Simulation summary

Compound & Space group & Case & Theory & Remark & Result & expt. \\
\hline
ordered Mg0.25Zn0.75F2 & #71 & - & HSE06@PBE & - & computed band-gap energy 6.63 eV & - \\
hcp Ir & P63/mmc & - & GFN1-xTB (tight binding) & - & mean atomic volume 15.4 Å3/atom & Ir (Fm-3m): volume 14.15 Å³/atom (diffraction) \\
Ag1 Bi1 O12 V4 & #2 & - & PBE & - & a-axis length 5.671 Å; unit-cell edge length b 7.287 Å; cell parameter along the c axis 7.311 Å; D_calc 4.196 g/cc; average nearest-neighbour interatomic distance 1.792 Å & - \\
Fe3 Mn1 & #123 & (100) in-plane biaxial strain of +3%, no out-of-plane cell relaxation & PET-OMat-S (machine-learned potential) & - & strain-induced change in total energy 23.08 meV per atom; mean in-plane stress σ_∥ (positive = tensile) 10.55 GPa & - \\
Ba1 O6 Sr1 Zr2 & #38 & (001)-plane biaxial strain: +3% & HSE06@PBE & - & computed smallest valence-to-conduction band gap at the same k-point 5.085 eV & - \\
Cu1 In2 Sn2 & #15 & (100)-plane biaxial strain: -1% & PBEsol & - & distance from tin to the furthest atom in its first coordination sphere 2.741 Å; out-of-plane strain normal to (100) 0.672 % & - \\
Co7 Fe8 Ni1 & #123 & - & PBE & - & formation enthalpy -0.04 eV/atom & - \\
Al1 Fe2 Mo1 & #225 & - & LDA & - & magnetization M 0.18 Bohr magnetons per atom & - \\
antifluorite Li2Te & Fm-3m & - & RPBE+D3 & without LO-TO splitting & ω_max(Γ) 303 cm⁻¹ & - \\
β-brass (CuZn) & - & - & r2SCAN & - & mean atomic volume 12.6 Å3/atom & volume 12.77 Å³/atom (diffraction) \\
La2PtIn5Ga5 & I-4m2 & - & r2SCAN & - & mean atomic volume 23.6 Å3/atom & - \\
Ge1 S5 Se5 Sn4 & #156 & -1% axial strain in the [11-20] direction & PBE+D3(BJ) & - & mean atomic volume 23.2 Å3/atom & - \\
Mo1 O9 W2 & #65 & -1.6% axial strain in the [001] direction & PBE & doubtful & m_h* (harmonic average over directions) 1.882 m_e & - \\
Ta2WC3 & C2/m & +1% biaxial strain in the (001) plane & PBEsol & - & a-axis length 13.71 Å; unit-cell edge length b 3.151 Å; cell parameter along the c axis 6.185 Å; D_calc 14.87 g/cc; average nearest-neighbour interatomic distance 2.202 Å; shortest C–neighbor distance in the first coordination shell 2.194 Å & - \\
Ge2AsScO5 & P3m1 & - & rev-vdW-DF2 & - & average DOS within approximately ±0.2 eV of the Fermi level 0.292 states/eV per atom & - \\
Al8 Cu4 Lu1 & #139 & (001)-plane biaxial strain: +0.5% & r2SCAN & - & computed band-gap energy 0.00 eV & - \\